Simulation summary

crystal, space group, case, method, remark, result, measured
K3ZnH5, #140, "neutral Zn monovacancy (VZn), 36-atom cell", HSE06, -, calculated width of the largest electronic gap close to E_F 2.905 eV; calculated HOMO-LUMO energy gap ΔE_HL 1.195 eV; total spin moment m_s of the cell 2 μB; maximum local spin moment 0.029 μB, -
FeIr2Ni4Ge, Pmmm, under -0.5% of biaxial strain in the (100) plane (on the ordered crystal's own axes), r2SCAN+rVV10, -, density of states within about 0.4 eV of the Fermi energy 0.617 states/eV per atom; spin polarization around the Fermi energy -25.88 %; maximum local spin moment 3.217 μB, -
SiGe5, P21, -, PBEsol, -, E_f 0.12 eV atom⁻¹, -
Ti2N, #141, -, LDA, -, E_f -1.63 eV atom⁻¹, Ti2N (P42/mnm): formation enthalpy = -397.4 kJ/mol (handbook value quoted as experimental)
Ta2N, #141, "(110) slab, 6.2 Å film", PBEsol, -, mean distance to the closest neighbouring atom 2.034 Å; extent of the slab's atomic coordinates along the surface normal 4.677 Å; minimum interatomic distance 1.940 Å, -
Hf6C5, #12, "substitutional B on the C site (BC) (site 3 of 3), 1 in 15", optB88-vdW, -, density of states within about 0.4 eV of the Fermi energy 0.231 states/eV per atom, -
LiNbO3-type ScFeO3, -, "neutral Fe-on-Sc antisite defect (FeSc), 40-atom cell", r2SCAN+rVV10, -, total spin moment m_s of the cell 5 μB; maximum local spin moment 4.036 μB, -
ordered Mg0.5Cd0.5Te, #156, "(11-20) slab, 4.5 Å film", PBE, -, ionization potential 5.75 eV, -
Cs3P2Cl9, #164, "neutral P monovacancy (VP), 28-atom cell", PBEsol, doubtful, total spin moment m_s of the cell 0.992 μB, -
BaSr2Zr2Nb2O12, #160, -, PBEsol, -, mass per unit volume 5.432 g cm⁻³; mean distance to the closest neighbouring atom 2.135 Å; lattice constant a 5.769 Å; lattice constant c 27.77 Å; average distance from Sr to its 12 nearest neighbors 2.841 Å; average distance from Ba to its 12 nearest neighbors 2.886 Å, -
SnSb2Se2Te2, #160, -, LDA, doubtful: it includes the strain energy of another functional's geometry, E_f -0.20 eV atom⁻¹, -
Pd, Fm-3m, "(111) surface, 11.4 Å film", PET-OMAD-S (machine-learned potential), -, surface energy γ 1.54 J/m², "Pd (fcc, Fm-3m): mean surface energy = 2.1 J/m²"